Calculated properties

BiNi$_{2}$ScY$_{4}$ (I4/mcm)
functional: DFT-PBE
volume: 24.6 Å³/atom

SrCoGe2O6 (R3)
functional: r²SCAN+U
volume: 12.9 Å³/atom

TiMn4ZnGa2 (I41/amd)
functional: DFT-PBEsol
volume: 12.5 Å³/atom

MnCr (P4/mmm)
functional: DFT-r2SCAN
volume: 14.1 Å³/atom

tetragonal K3ZnH5 (I4/mcm, no. 140)
functional: r²SCAN+rVV10
volume: 16.8 Å³/atom
lab value: volume 17.83 Å³/atom (diffraction)

ZnCoFeNb (F$\bar{4}$3m)
functional: DFT-r2SCAN
volume: 13.2 Å³/atom

Ag$_{3}$K$_{4}$O$_{4}$ (C2/m)
functional: DFT-r2SCAN
volume: 20.4 Å³/atom

Lu2Ni3Si5 (Ibam)
functional: DFT-PBE
volume: 14.7 Å³/atom